formula, space group, case, lab value, functional, remark, ω_max(Γ) [cm^-1]
AgInSnO4, I-4, -, -, r2SCAN meta-GGA, without LO-TO splitting, 719
VMoF6, R-3, -, -, LDA+U, doubtful: it relaxed to a cell whose proportions differ from the given one's by over 8%; without LO-TO splitting, 545
Lu3Al, Pm-3m, -, -, r2SCAN meta-GGA, without LO-TO splitting, 194
VTa3Nb2C6, P3m1, -, -, MACE-MPA-0 (machine-learned potential), without LO-TO splitting, 685
δ′-NbN, P6_3/mmc, -1.5% uniaxial strain along [1-100], -, DFT (PBEsol), without LO-TO splitting, 666
GaAlN2, R-3m, -, -, r2SCAN meta-GGA, without LO-TO splitting, 785
CdHg2In3Sb3Se3, Cm, on the lattice of CdHg2In3Sb3S3, -, r2SCAN meta-GGA, without LO-TO splitting, 212
Cd2SiS4, I-42m, -, -, DFT (PBEsol), without LO-TO splitting, 524
BSi2P, I-42d, at 8 GPa, -, r2SCAN meta-GGA, without LO-TO splitting, 821
Ag3As11, Cm, -, -, HSE06 hybrid DFT, without LO-TO splitting, 282
LiI, P6_3/mmc, -, "LiI (Fm-3m): highest zone-centre phonon 144 cm⁻¹ (film, far-infrared transmission)", DFT (PBEsol), without LO-TO splitting, 263
Rb3CuI2, Immm, "+1.5% biaxial strain in the (001) plane, other dimensions held", -, MACE-MPA-0 (machine-learned potential), without LO-TO splitting, 74
Be2Sn2PAs3, C2, "+3% biaxial strain in the (001) plane, other dimensions held", -, HSE06 hybrid DFT, without LO-TO splitting, 490
TiCoPdGa, I-4m2, at 4 GPa, -, r2SCAN meta-GGA, without LO-TO splitting, 291
Ta2HfMoP4, P3m1, -, -, PET-MAD-S 1.6 (machine-learned potential), without LO-TO splitting, 403
SnZn4Se5, Imm2, +0.5% biaxial strain in the (001) plane, -, r2SCAN meta-GGA, without LO-TO splitting, 222
Sr6S5Se, C2/m, -, -, r²SCAN+D3(BJ)-ATM, without LO-TO splitting, 245
CrB2, P6_3/mmc, -, -, DFT (PBEsol), without LO-TO splitting, 1061
Ti3Ir2NiAl3, P-62m, -, -, HSE06 hybrid DFT, without LO-TO splitting, 384
Cs2Na2ZrS3Se, P1, on the lattice of Cs2Ag2ZrS3Se, -, r2SCAN meta-GGA, without LO-TO splitting, 392
BaMgZnGa2, I-4m2, -, -, r2SCAN meta-GGA, without LO-TO splitting, 229
Lu3As2Bi, P-3m1, -, -, MACE-MPA-0 (machine-learned potential), without LO-TO splitting, 189
ZnN6, C2, -2.4% biaxial strain in the (001) plane, -, DFT (PBEsol), without LO-TO splitting, 2231
MgIn2SeS3, P1, +3.6% uniaxial strain along [100], -, r²SCAN+D4, without LO-TO splitting, 346